Computed values

formula  space group  system  method  remark  result  experimental value
monoclinic yttrium scandium aluminum oxide (Y$_{3}$ScAl$_{4}$O$_{12}$)  Pm, No. 6  -  DFT (PBEsol)  -  low-frequency dielectric constant 18  -
Ni3In  I4/mmm  (100) surface, 7.5 Å film  r2SCAN meta-GGA  doubtful: it includes the strain energy of another functional's geometry  E$_{surf}$ 1.8 J/m2  -
rhombohedral Cu-Zn compound Cu$_{4}$Zn$_{3}$  R-3, No. 148  gallium replacing zinc, on 1 of 12 sublattice sites  HSE06 hybrid DFT  -  electronic DOS in a window of about ±0.4 eV centered on the Fermi energy 0.218 states/eV per atom  -
Hg3SSe2  Cc  (010) surface, 12.8 Å film  Stillinger-Weber (force field)  -  E$_{surf}$ 0.6 J/m2  -
rhombohedral manganese cobalt silicide (Mn$_{3}$Co$_{3}$Si$_{2}$)  R3m, No. 160  (11-20) facet, 3.9 Å thick film  HSE03  -  net magnetic moment μ 2.2 μB per atom  -
monoclinic platinum palladium selenide (PtPd$_{3}$Se$_{8}$)  C2/m, No. 12  -  HSE12  -  electronic DOS in a window of about ±0.4 eV centered on the Fermi energy 0.223 states/eV per atom  -
tetragonal Ba-Hg compound Ba$_{2}$Hg  I4/mmm, No. 139  indium replacing mercury, on 1 of 9 sublattice sites  rev-vdW-DF2  -  electronic DOS in a window of about ±0.4 eV centered on the Fermi energy 0.921 states/eV per atom  -
monoclinic tantalum tin oxide (Ta$_{2}$SnO$_{6}$)  C2/m, No. 12  -  DFT (PBEsol)  -  atomic volume 14 A^3/atom  Ta2SnO6 (Cc): volume = 12.85 Å³/atom (diffraction)
vacancy-ordered double perovskite I6PdRb2  -  Cs(Rb), site fraction 1/8  TM  -  calculated gap between the highest occupied and lowest unoccupied levels 0.049 eV  -
orthorhombic Pt-Ag compound Pt$_{5}$Ag  Cmmm, No. 65  (100) facet, 7.9 Å thick film  BEEF-vdW  doubtful: it includes the strain energy of another functional's geometry  E$_{surf}$ 1.6 J/m2  -
orthorhombic LiH$_{3}$Si$_{2}$O$_{6}$  Fdd2, No. 43  -  MACE-MPA-0 (machine-learned potential)  -  atomic volume 11 A^3/atom  -
hexagonal Sc-Pd-In compound Sc$_{3}$Pd$_{2}$In$_{3}$  P-62m, No. 189  (10-10) facet, 19.2 Å thick film  r2SCAN meta-GGA  -  electronic DOS in a window of about ±0.2 eV centered on the Fermi energy 0.656 states/eV per atom  -
Hf4ZnGaN2  P-6m2  neutral Hf vacancy (site 2 of 2), 32-atom cell  DFT (PBEsol)  -  electronic DOS in a window of about ±0.4 eV centered on the Fermi energy 0.383 states/eV per atom  -
trigonal titanium tantalum gallium carbide (Ti$_{3}$TaGa$_{2}$C$_{2}$)  P3m1, No. 156  -  DFT (PBEsol)  -  C33 284.5 GPa; C44 124.8 GPa; Poisson's ratio (Voigt–Reuss–Hill average) 0.210; aggregate compressional wave velocity V$_{P}$ 6.580 km/s; shear sound speed (polycrystalline) 3.985 km/s; θ$_{D}$ from the mean sound velocity 551.2 K  -
trigonal Sn$_{2}$TeS$_{6}$  P-31m, No. 162  phosphorus replacing sulfur, on 1 of 18 sublattice sites  r2SCAN+D3(BJ)  -  lattice constant a 6.411 Å; lattice constant c 5.914 Å; mean dopant–neighbour distance over the 3 closest atoms 2.581 Å; change in cell volume per atom -1.265 %  -
rhombohedral lead cadmium telluride (Pb$_{3}$CdTe$_{4}$)  R-3m, No. 166  -  SOGGA  doubtful: it includes the strain energy of another functional's geometry  E$_{form}$ -0.3 eV atom⁻¹  -
monoclinic In$_{5}$GaPSb$_{5}$  Cm, No. 8  neutral vacant indium site (site 5 of 5), supercell size: 36 atoms, reference: pure elements  HSE06 hybrid DFT  doubtful: it includes the strain energy of another functional's geometry  formation enthalpy 3.0 eV  -
rhombohedral scandium bismuth selenide (Sc$_{2}$BiSe)  R-3m, No. 166  -  r2SCAN meta-GGA  -  E$_{form}$ -1.3 eV atom⁻¹  -
monoclinic hafnium palladium silicide (HfPdSi)  P2$_{1}$/m, No. 11  (010) facet, 3.9 Å thick film  r2SCAN meta-GGA  -  nearest-neighbor distance averaged over all atoms 2.512 Å; extent of the slab's atomic coordinates along the surface normal 3.242 Å; minimum interatomic distance 2.398 Å  -
orthorhombic ytterbium platinum germanide (YbPtGe)  Pnma, No. 62  (001) facet, 11.2 Å thick film  HSE06 hybrid DFT  -  electronic DOS in a window of about ±0.2 eV centered on the Fermi energy 0.450 states/eV per atom  -
L12 Pd3Sn  Pm-3m  (311) surface, 4.8 Å film  EV93  -  WF 4.0 eV  -
monoclinic Pt-In compound PtIn$_{5}$  P2$_{1}$/m, No. 11  -  r2SCAN+SOC  doubtful: it includes the strain energy of another functional's geometry  E$_{form}$ -0.2 eV atom⁻¹  -
Mg2Pb3S4Se  R-3m  (11-20) surface, 6.0 Å film  HSE06 hybrid DFT  -  VBM depth below vacuum 4.9 eV  -
monoclinic Ta-Nb-W-Al compound Ta$_{2}$NbW$_{3}$Al$_{2}$  C2, No. 5  -  PET-OMAD-S (machine-learned potential)  -  shear sound speed (polycrystalline) 2.571 km/s; θ$_{D}$ from the mean sound velocity 339.0 K  -
tetragonal Sr-Pt-Ga compound SrPtGa$_{6}$  P4/mmm, No. 123  neutral vacant gallium site (9-fold site), simulation box of 32 atoms  DFT (PBEsol)  -  electronic DOS in a window of about ±0.4 eV centered on the Fermi energy 0.333 states/eV per atom  -
rhombohedral Ca-Ru-Zn compound Ca$_{2}$RuZn$_{3}$  R-3m, No. 166  -  r2SCAN+D3(BJ)-ATM  -  electronic DOS in a window of about ±0.4 eV centered on the Fermi energy 0.469 states/eV per atom  -
monoclinic Zn-Au-Ag compound ZnAuAg$_{3}$  Cm, No. 8  -  optB86b-vdW  -  electronic DOS in a window of about ±0.4 eV centered on the Fermi energy 0.278 states/eV per atom  -
tetragonal Ca-Rh-Pt-Ga compound CaRhPtGa$_{2}$  P4/nmm, No. 129  (100) facet, 6.4 Å thick film  r2SCAN+rVV10  -  WF 4.2 eV  -
NbCr6Ge6  P6/mmm  -  r2SCAN meta-GGA  -  E$_{form}$ 0.0 eV atom⁻¹  -
monoclinic MgMnBi$_{2}$S$_{4}$Br$_{2}$  C2/m, No. 12  neutral vacant bromine site, simulation box of 30 atoms  B3PW91  not the ground state; doubtful: the moment doesn't fit the electron count, so bands are partly filled on this k-mesh  calculated maximum gap around the Fermi energy 1.706 eV; calculated gap between the highest occupied and lowest unoccupied levels 0.000 eV; total spin magnetic moment of the cell 14.5 Bohr magnetons; maximum local spin moment 4.490 Bohr magnetons  -
tetragonal Mn-Ir compound MnIr$_{4}$  I4/m, No. 87  (110) facet, 8.5 Å thick film  PBEsol+SOC  not the ground state; doubtful: it includes the strain energy of another functional's geometry  E$_{surf}$ 3.5 J/m2  -
SrMg2Ag  -  (001) film, about 13 Å thick, with Li for the outermost Mg  r2SCAN meta-GGA  -  WF 2.8 eV  -